According to GGA-PBEsol, Bi2WO6 (space group Aea2) (+0.8% uniaxial strain along [001]) has a lattice constant a of 5.464 Å, a lattice constant b of 16.46 Å, a lattice constant c of 5.519 Å, a density of 9.337 g/cm³, a mean distance to the nearest neighbour of 1.996 Å and a shortest distance from W to its first shell of neighbours of 1.802 Å. Experiment gives Bi2WO6 (Aea2) a = 5.461 Å (nanostructure, powder XRD, on the paper's own axes). Experiment gives unstrained Bi2WO6 (Pca21) a density of 9.5 g/cm³.

At the GGA-PBE level, D023 hafnium trialuminide (+0.75% biaxial strain in the (100) plane) shows a volume of 17.4 Å³/atom.

At the PET-OMat-S (machine-learned potential) level, InAl5P2As4 (space group Pmm2) (remark: without LO-TO splitting) shows a highest zone-center phonon frequency of 423 cm-1.

At the PBE+D3 level, SrPbAsBr (space group #25) (remark: doubtful: the gap is so narrow that the bands may be inverted) shows a hole mass (harmonic mean over directions) of 0.893 m_e.